Computed values

- Bi (space group Im-3m): r²SCAN volume 31.2 Å³ per atom [experimental value: Bi (R-3m): volume = 35.39 Å³/atom (diffraction)]
- ThCr2Si2-type Pd2BaAs2, +2.4% biaxial strain in the (001) plane: PET-MAD-S 1.6 (machine-learned potential) energy relative to the unstrained cell 8.564 meV/atom, mean in-plane stress, positive in tension 2.623 GPa
- elemental silicon-I: PET-OMat-S (machine-learned potential) volume 20.4 Å³ per atom [experimental value: volume = 20.02 Å³/atom (diffraction)]
- YSiGeNbS8 (space group I-4m2), -3% biaxial strain in the (001) plane: HSE06@PBE calculated band gap 1.88 eV
- Cu4O3 (space group I41/amd, No. 141), +3.6% biaxial strain in the (001) plane: MACE-MPA-0 (machine-learned potential) energy relative to the unstrained cell 10.65 meV/atom, mean in-plane stress, positive in tension 3.724 GPa
- Y2La4O9 (space group C2/m, No. 12): PBEsol volume 15.0 Å³ per atom
- Ni2PdRu2Si10 (space group R3m, No. 160): r²SCAN volume 14.3 Å³ per atom
- cubic perovskite RbBiO3 (space group Pm-3m), on the lattice of CsBiO3: PET-OMAD-S (machine-learned potential) lowest optical phonon at the zone centre (negative if imaginary) 96.71 cm⁻¹
- GeSi3O8 (space group P3), -2.4% biaxial strain in the (0001) plane: PBEsol volume 15.6 Å³ per atom
- IrScSb (space group P-62m, No. 189): PET-MAD-S 1.6 (machine-learned potential) shear modulus (Hill average) 40.09 GPa, Young's modulus (Hill average) 109.4 GPa, elastic constant C11 198.6 GPa, elastic constant C12 114.2 GPa, elastic constant C13 98.87 GPa, elastic constant C33 196.5 GPa
- CrHfBa2O6 (space group I4/mmm, No. 139): r²SCAN largest spin moment on one atom 2.040 μB
- fluorite-type Ga2Pt: PBE density of states within about 0.2 eV of the Fermi level 0.419 states/eV per atom, mean Fermi velocity 9.734 10⁵ m/s, Drude plasma energy (mean over directions) 7.928 eV, resistivity times mean free path, ρλ (mean over directions) 8.300 10⁻¹⁶ Ω m²
- Na6NAs (space group P-6m2, No. 187): LDA calculated band gap 0.00 eV
- Sn2PbBaO6 (space group Pmm2, No. 25), +1% biaxial strain in the (100) plane: PBE volume 14.7 Å³ per atom
- PbHfSr2O6 (space group Fm-3m, No. 225): PBE Poisson's ratio (Hill average) 0.279, longitudinal speed of sound in a polycrystal 5.640 km/s, transverse speed of sound in a polycrystal 3.124 km/s, elastic Debye temperature 421.0 K
- CuCo2Ru (space group Imm2, No. 44), -4.5% uniaxial strain along [010], other dimensions held: SevenNet-0 (machine-learned potential) energy relative to the unstrained cell 22.25 meV/atom, uniaxial stress, positive in tension -14.15 GPa
- titanium(IV) telluride, sheet: SevenNet-0 (machine-learned potential) energy of formation -0.75 eV per atom
- In3GaO6 (space group R3): PBE energy of formation -1.55 eV per atom
- LiGeNO (space group Pca21, No. 29): PBEsol density 4.174 g/cm³, mean distance to the nearest neighbour 1.812 Å, lattice constant a 5.405 Å, lattice constant b 6.466 Å, lattice constant c 4.989 Å, mean distance from the Ge site to its 4 nearest neighbours 1.836 Å
- Pb4S3Se (space group Pmmm, No. 47): PBE density 7.514 g/cm³, mean distance to the nearest neighbour 3.006 Å
- Zr2SrPbO6 (space group P4/mmm, No. 123): PBE volume 14.6 Å³ per atom
- wurtzite SiGe (space group P63mc): r²SCAN longitudinal speed of sound in a polycrystal 6.562 km/s, transverse speed of sound in a polycrystal 4.033 km/s, elastic Debye temperature 478.1 K
- NbTiSr2O6 (space group P4/mmm, No. 123), +2.25% biaxial strain in the (001) plane: PBE lattice constant a 4.097 Å, lattice constant c 7.914 Å, density 5.150 g/cm³, mean distance to the nearest neighbour 2.162 Å, shortest distance from Ti to its first shell of neighbours 1.969 Å, longest distance from Ti to its first shell of neighbours 2.049 Å
- MgGaAlO4 (space group R3m, No. 160): PBEsol mean electron mass 0.30 electron masses
- Ti2PbBaO6 (space group Amm2, No. 38): PBE lowest optical phonon at the zone centre (negative if imaginary) 36.79 cm⁻¹, mean electronic relative permittivity 6.206, long-wavelength refractive index (mean over directions) 2.491
- TiMg2GeO6 (space group R3, No. 146), -1.6% biaxial strain in the (10-10) plane: PBE+U mean electron mass 1.41 electron masses
- delafossite copper indium oxide, -3% uniaxial strain along [0001], other dimensions held: r²SCAN energy relative to the unstrained cell 14.55 meV/atom, uniaxial stress, positive in tension -11.22 GPa
- stannous selenide, sheet, +0.75% biaxial strain in its plane: HSEsol calculated band gap 1.39 eV
- TiBr3, sheet, +0.75% biaxial strain in its plane: MS2 net moment 0.25 μB per atom
- CaMg2PBi (space group P3m1, No. 156): PBEsol (remark: without LO-TO splitting) top optical phonon 292 cm⁻¹
- TaVMoSi6 (space group P2): MS2 density of states within about 0.2 eV of the Fermi level 0.375 states/eV per atom
- germanium(IV) oxide (space group P6422, No. 181): HSE06@PBE calculated smallest direct gap 5.197 eV [experimental value: GeO2 (rutile, P42/mnm): band gap = 4.68 eV]